DFT results

beta-quartz SiO$_2$
functional: Vashishta (force field)
remark: without LO-TO splitting
highest Γ-point phonon frequency: 592 cm^-1
experimental value: SiO2 (rutile (stishovite), P42/mnm): highest zone-centre phonon = 967 cm⁻¹ (Raman scattering)

hexagonal close-packed Ti, +1.5% uniaxial deformation along [0001]
functional: LDA
remark: without LO-TO splitting
highest Γ-point phonon frequency: 198 cm^-1

Sc$_2$BiO$_4$I (space group P4/mmm, No. 123)
functional: MACE-MPA-0 (machine-learned potential)
remark: without LO-TO splitting
highest Γ-point phonon frequency: 492 cm^-1

Sr$_2$CaMoO$_6$ (strontium calcium molybdenum oxide) (space group Fm-3m, No. 225), under 3 GPa
functional: PBE
remark: without LO-TO splitting
highest Γ-point phonon frequency: 840 cm^-1